Simulation summary

PBEsol predicts that Cd$_3$Mg$_2$STe$_4$ (Imm2) has a formation enthalpy of -0.59 eV per atom.
r2SCANh gives SO2 (Ama2) a calculated energy gap of 5.56 eV.
HSE12 predicts that CsLi$_2$Sb (Fm$\bar{3}$m) (remark: doubtful: the cell is unstable against strain in DFT) has a second-order elastic constant C$_{11}$ of 61.55 GPa, a second-order elastic constant C$_{12}$ of 4.20 GPa and a second-order elastic constant C$_{44}$ of -16.42 GPa.
r2SCAN+D3(BJ) predicts that Zr2SnPtSe8 (P3m1) (+3% biaxial strain in the (0001) plane) has a volume of 25.4 Å³ per atom.
r2SCAN gives L12 AgCu$_3$ (remark: doubtful) a density of states within about 0.2 eV of the Fermi energy of 0.326 states/eV per atom and a ⟨v$_F$⟩ of 9.343 10⁵ m/s.
r2SCAN gives LiMgPdSn-type TiFeCoAl a calculated E$_g$^dir of 0.411 eV.
HSE06 gives Ta$_3$Mo$_3$Sb$_2$ (R32) (on the lattice of V3Mo3Sb2) a density of states within about 0.2 eV of the Fermi energy of 0.347 states/eV per atom.
PBEsol gives MgLa$_2$InN (P4/mmm) (remark: doubtful) an ω$_p$ ∥ c of 2.554 eV.
SevenNet-l3i5 (machine-learned potential) gives Hf$_2$Nb$_5$ (R$\bar{3}$m) (remark: doubtful: it relaxed to a cell whose proportions differ from the given one's by over 8%) a volume of 19.4 Å³ per atom.
PBEsol gives BeHF (I2$_1$2$_1$2$_1$) (-3% biaxial strain in the (100) plane, other dimensions held) a wavenumber of the lowest-lying optical phonon at the Brillouin zone centre (negative if imaginary) of 130.4 cm-1, an orientationally averaged electronic relative permittivity ε$_r$,∞ of 2.225 and an orientationally averaged refractive index in the long-wavelength limit of 1.492.
LDA gives CrSiTe$_3$ (R$\bar{3}$) (+2.4% uniaxial strain along [1-100]) a net spin moment of 0.60 μB/atom. Experimentally, unstrained CrSiTe3 (R-3) has a saturation moment per atom of 0.572 μB (single crystal, 2 K, SQUID magnetometry).
TASK predicts that orthorhombic Pb3STeSe (Cmcm) has an electron effective mass m* of 0.21 m₀.
r2SCAN+D3(BJ) gives La$_2$Sc$_2$InN$_5$ (R3m) an electron effective mass m* of 0.47 m₀.
PBEsol predicts that In$_3$GaP$_3$As (Amm2) (remark: without LO-TO splitting) has a highest Γ-point phonon frequency of 331 cm-1.
r2SCAN gives PoGa2S4 (I4/m) (+2.4% biaxial strain in the (001) plane) (remark: without LO-TO splitting) a highest Γ-point phonon frequency of 401 cm-1.
r2SCAN predicts that Cs$_3$F$_2$Cl (P$\bar{3}$m1) has an electron effective mass m* of 0.43 m₀.
HSE06 gives Be$_2$Hg$_2$ZnS$_5$ (I$\bar{4}$m2) a calculated energy gap of 2.08 eV.
r2SCAN gives Cu$_4$HgO$_5$ (I4/m) a wavenumber of the lowest-lying optical phonon at the Brillouin zone centre (negative if imaginary) of -59.83 cm-1.
PBEsol predicts that WRh3 (Pm-3m) has an electron-phonon resistivity at 300 K of 16.5 μΩ-cm.
r2SCAN gives CaPd$_3$B (P4mm) a unit-cell edge length a of 4.027 angstrom, a c lattice constant of 4.800 angstrom, a crystallographic density D$_x$ of 7.897 g/cc and an average nearest-neighbor distance of 2.267 angstrom.
PBEsol gives Ca$_3$Al$_2$Te$_6$ (R3) a bulk modulus B$_0$ of 19 GPa.
rVV10 gives PbO (Pnma) (-2% biaxial strain in the (100) plane) (remark: without LO-TO splitting) a highest Γ-point phonon frequency of 470 cm-1.
r2SCAN gives NaLiAu$_2$F$_8$ (C2/m) (+1.2% biaxial strain in the (001) plane) a calculated energy gap of 2.67 eV.
r2SCAN gives KNa$_2$LaI$_6$ (R3) (+1.5% biaxial strain in the (0001) plane, other dimensions held) a calculated E$_g$^dir of 3.545 eV.
PBEsol gives InGa$_3$P$_2$Bi$_2$ (P$\bar{4}$m2) a formation enthalpy of -0.04 eV per atom.
PBEsol predicts that LiAg$_3$I$_4$ (I$\bar{4}$2m) (+1% biaxial strain in the (001) plane) has an energy difference ΔE with respect to the unstrained lattice of 0.339 meV atom⁻¹ and a mean in-plane normal stress in the tension-positive convention of 0.164 GPa.
GAM gives CsLiGa$_2$S$_4$ (I$\bar{4}$) a calculated energy gap of 2.18 eV.
PBEsol gives Fr$_2$BaCl$_4$ (I4/mmm) an electron effective mass m* of 0.41 m₀.
LDA predicts that CdIn$_2$GeSb$_2$As$_2$ (Fmm2) has a bulk modulus B$_0$ of 54 GPa.
r2SCAN+D3(BJ) predicts that ScBiSb2Se2Te4 (Pm) (+1.5% biaxial strain in the (010) plane) has a unit-cell edge length a of 7.435 angstrom, a unit-cell parameter b of 4.129 angstrom, a c lattice constant of 10.62 angstrom, a crystallographic density D$_x$ of 6.117 g/cc, an average nearest-neighbor distance of 2.854 angstrom and a min. Bi–1NN distance of 2.973 angstrom.
r2SCAN+D3(BJ)+SOC gives PdAuIn2 (P-3m1) a volume of 20.8 Å³ per atom.
AM05 gives LiAu$_2$Si (Fm$\bar{3}$m) a volume of 14.7 Å³ per atom.